Computed values

Compound	Symmetry	Case	Functional	Remark	Conduction band minimum below the vacuum level [eV]	experiment
half-Heusler TiCoSb(110) surface	-	t_film = 10.4 Å	r2SCAN	-	4.10	-
monoclinic SiO₂(010) surface	Cc	t_film = 13.1 Å	HSE06@PBE	-	4.30	SiO2 (amorphous): electron affinity = 0.9 eV (300 K, approximate)
rhombohedral NaKCl₂(11-20) surface	R-3m	t_film = 4.3 Å	revPBE	-	1.53	-
CuPt-ordered In₂PAs(11-20) surface	-	t_film = 8.4 Å	PBEsol	-	4.02	-
orthorhombic GaAl₄As₅(100) surface	Imm2	t_film = 6.0 Å	PBEsol	-	5.09	-
rhombohedral Cd₂SSe(11-20) surface	R-3m	t_film = 3.9 Å	PBE	-	4.19	-
monoclinic In₃GaSe₃S	Pm	nanosheet, N = 2 layers	r2SCAN	doubtful	4.20	-
hexagonal diamond Si(10-10) surface	P6₃/mmc	H-terminated 6.6 Å slab	BLYP	-	3.32	-
2H-SnS2	P-3m1	sheet, 3 layers	PBE0@PBE	-	4.64	SnS2 (P-3m1): electron affinity = 4.16 eV (single crystal, 300 K, slight surface contamination, possible band bending, XPS and IPES)
HfTe₅	-	sulfur at the tellurium position (STe) (next to 2 Hf and 1 Te) in a sheet, 5% S substitution	PBE	doubtful: the k-points may have missed a band edge, or a crossing of bands	4.35	-
rhombohedral In₂S₃	R-3m	nanosheet, N = 2 layers	HSE06	-	5.61	-
rocksalt RbCl(001) surface	-	t_film = 9.8 Å	vdW-DF-cx	-	0.48	RbCl (Fm-3m): electron affinity = 0.5 eV (film, photoelectric yield with synchrotron radiation)
rocksalt SnSe(110) surface	-	t_film = 8.4 Å	LDA	-	4.18	SnSe (orthorhombic (GeS-type, Pnma)): electron affinity = 4.03 eV ((100) face, photoemission plus optical absorption)
monoclinic Sr₂CN₂Cl₂(010) surface	C2/m	t_film = 6.3 Å	r²SCAN+D4	-	1.15	-
In₃GaSeS₃	-	nanosheet	LDA	doubtful	4.55	-
tetragonal ScAlN₂(110) surface	P4/mmm	t_film = 17.2 Å	PBE	-	2.54	-